| Crystal | Space group | Case | Functional | Remark | Result | lab value |
|---|---|---|---|---|---|---|
| ordered GeS0.5Te0.5 | Cm | (010)-oriented surface, film thickness 6.1 Å | DFT (PBE) | - | electron affinity (EA) 4.21 eV | - |
| B20 RuSi | - | - | LAK | - | calculated band gap 0.41 eV | band gap = 0.26 eV (electrical transport) |
| marcasite FeTe2 | - | (010)-oriented surface, film thickness 6.1 Å | DFT-LDA | doubtful | calculated band gap 0.00 eV | bulk FeTe2 (marcasite, Pnnm): band gap = 0.92 eV (polycrystal, thermal gap, from data above 600 K) |
| WSiC2 | P6_3mc | N substitutional on C (4-fold site), 1 out of 16 | r2SCAN meta-GGA | - | average DOS within approximately ±0.4 eV of the Fermi level 0.383 states/eV per atom | - |
| AlSrSi | P-6m2 | (11-20)-oriented surface, film thickness 6.4 Å | WC | doubtful | average DOS within approximately ±0.2 eV of the Fermi level 0.372 states/eV per atom | - |
| B1 HfN | - | - | r2SCAN meta-GGA | - | Poisson's ratio (Hill) 0.255; polycrystalline longitudinal sound velocity 6.054 km/s; transverse wave speed c_T in a polycrystalline solid 3.474 km/s; Debye temperature (elastic) 507.7 K | Poisson's ratio = 0.25 (cubic), Debye temperature = 421 K (calorimetric) |
| Ti2CN | R-3m | neutral antisite N on the C sublattice, vs. pure elements, 28 atoms/cell | DFT-LDA | doubtful: it includes the strain energy of another functional's geometry | E_form -2.51 eV | - |
| ordered GeS0.5Se0.5 | Pmc2_1 | sheet, number of layers: 4 | GLLB-SC | - | calculated E_g^dir 1.614 eV | bulk GeS0.5Se0.5 (alloy, Pnma): smallest direct gap = 1.38 eV (polarised absorption and photoreflectance) |
| GaInSSe | Cm | sheet, number of layers: 2 | HSE06@PBE | - | calculated band gap 2.12 eV | - |
| GaInN2 | R-3m | - | PET-MAD-S 1.6+D3(BJ) (machine-learned potential) | - | ΔH_f -0.09 eV/atom | - |
| 2H-WSSe | - | - | HSE06 hybrid DFT | - | calculated band gap 1.47 eV | WSSe (P3m1): optical gap = 1.84 eV (film, 1 layer, photoluminescence band centre) |
| VSi2 | - | (001) film, ~10 Å thick, outermost V replaced by Hf | DFT-LDA | - | average DOS within approximately ±0.2 eV of the Fermi level 0.609 states/eV per atom | - |
| ordered LaMg0.25Zn0.75 | Im-3m | - | DFT (PBE) | - | ΔH_f -0.24 eV/atom | - |
| 1T-HfSe2 | P-3m1 | sheet, 1 layer | HSE06@PBE | - | calculated band gap 1.44 eV | bulk HfSe2 (1T octahedral layered, P-3m1): band gap = 1.13 eV |
| ordered Sn0.125Si0.375Ge0.5 | Amm2 | neutral native Sn interstitial, supercell size: 32 atoms | DFT (PBEsol) | - | max. displacement of host atoms 1.316 angstrom | - |
| TaSiC2 | P63mc | (10-10) surface, 8.3 Å film | DFT (PBE) | doubtful | average DOS within approximately ±0.2 eV of the Fermi level 0.193 states/eV per atom | - |